Computed values

Formula & Space group & Case & expt. & Method & Remark & Ionization potential [eV] \\
\hline
BN & - & Si$_{B}$ defect in a sheet, 1 in 16 & - & HSE06@PBE & doubtful & 5.09 \\
chalcopyrite AgInSe$_2$ (110) & I$\bar{4}$2d, No. 122 & 6.4 Å film & - & DFT (PBEsol) & - & 5.63 \\
MgCdZnO$_3$ (11$\bar{2}$0) & P3m1, No. 156 & 4.7 Å film & - & r2SCAN meta-GGA & - & 5.56 \\
rutile TiO$_2$ (100) & P4$_2$/mnm, No. 136 & 7.0 Å film & TiO2 (P42/mnm): ionisation energy = 7.36 eV (single crystal, (001) face, photoelectron spectroscopy) & DFT (PBE) & - & 7.77 \\
InAlN2 & Pmn21 & (100) surface, 4.9 Å film & - & DFT-LDA & - & 5.49 \\
TiGeO4 & Cmmm & (010) surface, 12.9 Å film & - & r2SCAN meta-GGA & - & 8.12 \\
WMoTe$_4$ & C2/m, No. 12 & two-dimensional (2D) nanosheet, 2 layers & - & rev-vdW-DF2 & - & 4.97 \\
MgNSe$_3$ & - & two-dimensional (2D) nanosheet & - & DFT-LDA & - & 5.68 \\
HfSSe & C2/m, No. 12 & two-dimensional (2D) nanosheet, 2 layers & - & HSE06@PBE & - & 6.24 \\
beta-AgAlO$_2$ (010) & - & 3.4 Å film & - & r2SCAN meta-GGA & - & 6.30 \\
SnGeSe2 & Pmc21 & sheet, 2 layers & - & rev-vdW-DF2 & doubtful & 4.26 \\
α-cristobalite-like CO2 & P41212 & (001) surface, 4.2 Å film & - & B3LYP & - & 10.58 \\
Pb$_5$S$_4$Se (010) & C2/m, No. 12 & 6.4 Å film & - & DFT (PBE) & - & 4.42 \\
O1-NiO$_2$ & P$\bar{3}$m1, No. 164 & two-dimensional (2D) nanosheet, 1 layer & - & HSE06 hybrid DFT & - & 9.82 \\
1T-SnSe2 & P-3m1 & sheet, 4 layers & - & HSE03 & - & 6.26 \\
zinc blende InP (110) & - & 10.5 Å film & ionisation energy = 5.85 eV ((110) face, photoemission) & HSE06@PBE & - & 5.58 \\